First-principles data

Task: estimate the optB88-vdW result for C6F4I2 (P2_1/c) (P = 0.5 GPa).
Answer: calculated band gap 2.98 eV

Task: estimate the HSE06+D3 result for C6F8O4 (P-1) (+1.5% uniaxial strain along [100]).
Answer: calculated band gap 4.46 eV

Q: What does DFT-r2SCAN give for ScTi3Bi2P2 (P3m1) (P3m1 order with 24% unlike pairs)?
A: The calculated band gap is 0.00 eV.

Task: estimate the GW (G0W0 from PBE) result for Ga2PAs (P3m1).
Answer: calculated band gap 1.46 eV
In the lab, GaP0.5As0.5 (alloy, F-43m) shows a band gap of 2.05 eV.

Q: What does vdW-DF3-opt1 give for Cu4Cd3GeBi4 (P-43m)?
A: The calculated band gap is 0.00 eV.

Task: estimate the HLE17 result for Ag4Au3Si (P4/mmm) (P = 9 GPa).
Answer: calculated band gap 0.00 eV

Task: estimate the DFT-HSE06 result for NiYSb (F-43m) (-1.6% biaxial strain parallel to (001)).
Answer: calculated band gap 0.42 eV

Task: estimate the DFT-HSE06 result for C3Si2 (Imma).
Answer: calculated band gap 0.00 eV

Task: estimate the DFT-PBEsol result for ordered Mg0.25Cd0.75S0.75Se0.25 (Pmmm) ((100) in-plane biaxial strain of +1.5%, no out-of-plane cell relaxation).
Answer: calculated band gap 0.00 eV

Task: estimate the DFT-HSE06 result for Ba3P2O2Te6 (P-3m1).
Answer: calculated band gap 0.45 eV

Q: What does PBE0 give for HgLi2SiSSe3 (Cm) (Cm atomic arrangement with 67% mixed pairs)?
A: The calculated band gap is 2.96 eV.

Q: What does DFT-PBEsol give for NbZnAgO4 (I-4)?
A: The calculated band gap is 1.93 eV.

Q: What does HSE06@PBE give for AlB2N3 (C2/m) (at 1 GPa)?
A: The calculated band gap is 4.36 eV.

Q: What does GFN1-xTB (tight binding) give for Ge3Si2C (Cm) (P = 3 GPa)?
A: The calculated band gap is 0.00 eV.

Q: What does DFT-HSE06 give for MnMg2Se3 (Imm2) (P = 1 GPa)?
A: The calculated band gap is 2.82 eV.

Q: What does PBE0 give for CdSe (P4_2/mnm) (+4.5% biaxial strain parallel to (100))?
A: The calculated band gap is 1.86 eV.
Experiment gives unstrained CdSe (phase not stated) a band gap of 1.73 eV (bulk macrocrystals).

Task: estimate the DFT-HSE06 result for RuY2LiO6 (P2_1/c).
Answer: calculated band gap 2.28 eV

Task: estimate the DFT-r2SCAN result for La2MoWN6 (R3).
Answer: calculated band gap 1.44 eV

Q: What does DFT (LDA) give for C4H10O (P1) (P = 6 GPa)?
A: The calculated band gap is 6.49 eV.

Task: estimate the PBEsol+D3(BJ)+SOC result for SiC (R-3m).
Answer: calculated band gap 0.38 eV
Experimentally, SiC (4H, P63mc) has a band gap of 3.2 eV (indirect).

Task: estimate the PBEsol+DMFT result for CoPt4 (I4/mmm) (-0.8% biaxial strain in the (001) plane).
Answer: calculated band gap 0.00 eV

Task: estimate the ωB97X result for AlGaN2 (R-3m).
Answer: calculated band gap 8.67 eV

Task: estimate the DFT (LDA) result for SiSn (F-43m) (+1.5% biaxial strain in the (111) plane) (remark: doubtful: the gap is so narrow that the bands may be crossed or inverted).
Answer: calculated band gap 0.03 eV

Q: What does DFT-HSE06 give for NbMoCu2Al4 (P-4m2)?
A: The calculated band gap is 0.00 eV.

Q: What does optB88-vdW give for InIrTcTa (P4_2/mmc)?
A: The calculated band gap is 0.00 eV.

Q: What does DFT-r2SCAN give for LiNi2Al (P4/mmm)?
A: The calculated band gap is 0.00 eV.

Q: What does rVV10 give for MoTiSnSe6 (P3m1) (lattice parameters set to SnZrMoSe6 values)?
A: The calculated band gap is 0.00 eV.

Q: What does MS1 give for ScLu3Ca2O8 (Cm)?
A: The calculated band gap is 3.39 eV.

Task: estimate the DFT-HSE06 result for Ga6InAs5P2 (Imm2).
Answer: calculated band gap 1.39 eV

Task: estimate the DFT-HSE06 result for ordered Mg0.5Zn0.5CuO2 (Pmm2) (remark: doubtful).
Answer: calculated band gap 0.79 eV

Q: What does DFT (LDA) give for COSe (R3m)?
A: The calculated band gap is 3.41 eV.

Task: estimate the DFT-HSE06 result for Sr3SiO (Pnma).
Answer: calculated band gap 0.84 eV
In experiments on it, the optical gap is 0.84 eV (from a Tauc plot for a direct gap, at room temperature, by diffuse reflectance, on a pressed powder).